Ca5In [C2/m] / PET-OMat-S (machine-learned potential) (remark: without LO-TO splitting) / maximum zone-center phonon frequency (no LO-TO splitting): 163 1/cm
NbIr2Co [Amm2] / MACE-MPA-0 (machine-learned potential) (remark: without LO-TO splitting) / maximum zone-center phonon frequency (no LO-TO splitting): 202 1/cm
MgHgSeTe [Pmm2], on the lattice of CdHgSeTe / PET-OMat-S (machine-learned potential) (remark: without LO-TO splitting) / maximum zone-center phonon frequency (no LO-TO splitting): 235 1/cm
ScSbSe3, atomically thin sheet / DFT (PBEsol) (remark: without LO-TO splitting) / maximum zone-center phonon frequency (no LO-TO splitting): 276 1/cm
Zr6CSn [R-3] / HSE06 hybrid DFT (remark: without LO-TO splitting) / maximum zone-center phonon frequency (no LO-TO splitting): 591 1/cm
Rb2NbI6 [Fm-3m] / DFT (PBEsol) (remark: without LO-TO splitting) / maximum zone-center phonon frequency (no LO-TO splitting): 186 1/cm
Zr2V6SiGe3 [C2] / MACE-MPA-0 (machine-learned potential) (remark: without LO-TO splitting) / maximum zone-center phonon frequency (no LO-TO splitting): 321 1/cm
Ni3CoInBi [P-6m2] / HSE06 hybrid DFT (remark: without LO-TO splitting) / maximum zone-center phonon frequency (no LO-TO splitting): 244 1/cm
antifluorite Mg2Ge [Fm-3m], on the lattice of Mg2Si / DFT (PBEsol) (remark: without LO-TO splitting) / maximum zone-center phonon frequency (no LO-TO splitting): 260 1/cm
NbAgSi2 [P4/nmm] / HSE06 hybrid DFT (remark: without LO-TO splitting) / maximum zone-center phonon frequency (no LO-TO splitting): 391 1/cm
NbV8Mo [C2/m] / DFT (PBEsol) (remark: without LO-TO splitting) / maximum zone-center phonon frequency (no LO-TO splitting): 271 1/cm
gamma-Ba4Ta2O9 [P63/m], uniaxially strained by -2.4% along [1-100] / DFT (PBEsol) (remark: without LO-TO splitting) / maximum zone-center phonon frequency (no LO-TO splitting): 795 1/cm
MgAg2MnO4 [P2/m] / MACE-MPA-0 (machine-learned potential) (remark: without LO-TO splitting) / maximum zone-center phonon frequency (no LO-TO splitting): 544 1/cm
CaRuAs [P4/nmm] / HSE06+D3(BJ) (remark: without LO-TO splitting) / maximum zone-center phonon frequency (no LO-TO splitting): 274 1/cm
C8H12O4 [P-1], at 6 GPa / PET-OMat-S+D3(BJ) (machine-learned potential) (remark: without LO-TO splitting) / maximum zone-center phonon frequency (no LO-TO splitting): 3453 1/cm
Sc2GeO2 [I4/mmm] / MACE-MPA-0 (machine-learned potential) (remark: without LO-TO splitting) / maximum zone-center phonon frequency (no LO-TO splitting): 591 1/cm
MnPdNiGa [I-4m2] / PET-OMat-S (machine-learned potential) (remark: without LO-TO splitting) / maximum zone-center phonon frequency (no LO-TO splitting): 234 1/cm
C6H6N2OS2 [P21], under 0.5 GPa / rVV10 (remark: without LO-TO splitting) / maximum zone-center phonon frequency (no LO-TO splitting): 3402 1/cm
beta-indium(II) selenide, uniaxially strained by +1% along [0001] / rVV10 (remark: without LO-TO splitting) / maximum zone-center phonon frequency (no LO-TO splitting): 212 1/cm [expt.: unstrained InSe (P63/mmc): highest zone-centre phonon = 227 cm⁻¹ (micro-Raman at room temperature)]
Co4Pt3Ni [Immm] / EAM (force field) (remark: without LO-TO splitting) / maximum zone-center phonon frequency (no LO-TO splitting): 264 1/cm
Na4SrCSe [P-6m2] / MACE-MPA-0 (machine-learned potential) (remark: doubtful: it relaxed to a cell whose proportions differ from the given one's by over 8%; without LO-TO splitting) / maximum zone-center phonon frequency (no LO-TO splitting): 244 1/cm
SrTe3 [P-421m] / GAM (remark: without LO-TO splitting) / maximum zone-center phonon frequency (no LO-TO splitting): 161 1/cm
H8P2ClF [F-43m] / PET-MAD-S 1.6+D3(BJ) (machine-learned potential) (remark: without LO-TO splitting) / maximum zone-center phonon frequency (no LO-TO splitting): 2392 1/cm
CrTa2NbN4 [R3m] / MACE-MPA-0 (machine-learned potential) (remark: without LO-TO splitting) / maximum zone-center phonon frequency (no LO-TO splitting): 517 1/cm